In2GaAl2N5 (space group R3m), +1% uniaxial strain along [1-100] by HSE06 => computed band gap 1.90 eV
distrontium cuprate (space group No. 71) by r2SCAN => volume per atom 14.5 A^3/atom [experiment: volume 14.54 Å³/atom (diffraction)]
InGa<sub>2</sub>N<sub>2</sub>Sb (space group No. 1) by r2SCAN => density ρ 6.464 g/cm3, mean nearest-neighbour distance 2.117 Å, N–neighbour distance averaged over the 4 closest atoms 2.092 Å
BeCu<sub>2</sub>SnSeS<sub>3</sub> (space group No. 1) by r2SCAN => computed band gap 0.75 eV
Si7Sn (space group I-42m) by HSE06 => volume per atom 21.5 A^3/atom
Cs<sub>5</sub>AgCl<sub>4</sub> (space group No. 139) by PBEsol => volume per atom 42.6 A^3/atom
BeZnPb2P2As2 (space group P1) by HSE06 => computed direct band gap 0.501 eV
Pb<sub>2</sub>SiGe<sub>3</sub> (space group No. 8) by r2SCAN+SOC => E<sub>f</sub> 0.20 eV per atom
germanium dioxide (space group No. 33), -0.5% uniaxial strain parallel to [100] by PBEsol (remark: without LO-TO splitting) => highest-frequency Γ mode without LO–TO splitting 912 1/cm [experiment: unstrained GeO2 (rutile-type, P42/mnm): highest zone-centre phonon 873 cm⁻¹ (300 K, micro-Raman spectroscopy)]
1T-germanium ditelluride (space group No. 164) by rVV10 (remark: without LO-TO splitting) => highest-frequency Γ mode without LO–TO splitting 140 1/cm
FrTl2NbSe2S2 (space group Fmm2) by r2SCAN => direction-averaged hole mass m<sub>h</sub> (harmonic mean) 0.601 m_0, highest zone-center phonon frequency of the computed cell 435.7 1/cm, mixing enthalpy with respect to I-42m FrTl<sub>2</sub>NbS<sub>4</sub> and I-42m FrTl<sub>2</sub>NbSe<sub>4</sub> -13.65 meV per atom
In<sub>2</sub>Ga<sub>3</sub>N<sub>5</sub> (space group No. 119) by PBEsol => volume per atom 12.9 A^3/atom
Mg<sub>2</sub>HgSTe<sub>2</sub> (space group No. 44) by r2SCAN => electron band mass 0.17 m_0
zinc blende beryllium telluride, +1% uniaxial strain parallel to [001] by r2SCAN => volume per atom 22.8 A^3/atom
CdBe<sub>2</sub>S<sub>2</sub>Se (space group No. 44), +0.8% uniaxial strain parallel to [100] by r2SCAN => lowest optical-branch frequency at the BZ center (negative for an imaginary mode) 86.87 1/cm, mean clamped-ion dielectric constant 5.557, zero-frequency electronic refractive index (directional average) 2.357
Ca<sub>2</sub>In<sub>2</sub>S<sub>5</sub> (space group No. 164), (0001) biaxial strain, ε = -0.8% by PET-MAD-S 1.6+D3(BJ) (machine-learned potential) (remark: without LO-TO splitting) => highest-frequency Γ mode without LO–TO splitting 409 1/cm
beta1-Cu<sub>3</sub>Al, (111) biaxial strain, ε = +2% by HSE06 (remark: without LO-TO splitting) => highest-frequency Γ mode without LO–TO splitting 289 1/cm
Ta3Cr2 (space group R-3m) by r2SCAN => lowest optical-branch frequency at the BZ center (negative for an imaginary mode) 142.5 1/cm
Ca<sub>3</sub>In<sub>2</sub>Al (space group No. 123) by HSE06 => computed band gap 0.00 eV
Ti<sub>2</sub>NbAu (space group No. 225) by r2SCAN+SOC => volume per atom 16.5 A^3/atom
Sc<sub>3</sub>CuO (space group No. 221) by vdW-DF-C09 (remark: without LO-TO splitting) => highest-frequency Γ mode without LO–TO splitting 533 1/cm
AuIn<sub>2</sub>AsTe<sub>2</sub> (space group No. 119) by LDA+SOC => volume per atom 30.2 A^3/atom
MoIn<sub>4</sub> (space group No. 229) by PBEsol => DOS within ~0.2 eV of E<sub>F</sub> 0.092 states/eV per atom, G<sub>VRH</sub> 52.95 GPa, VRH-averaged elastic modulus E 129.8 GPa, elastic modulus C<sub>11</sub> 137.7 GPa, elastic modulus C<sub>12</sub> 49.17 GPa, elastic modulus C<sub>44</sub> 59.68 GPa
Ga<sub>3</sub>PSb<sub>2</sub> (space group No. 119) by rMS-RPBEl => computed direct band gap 0.178 eV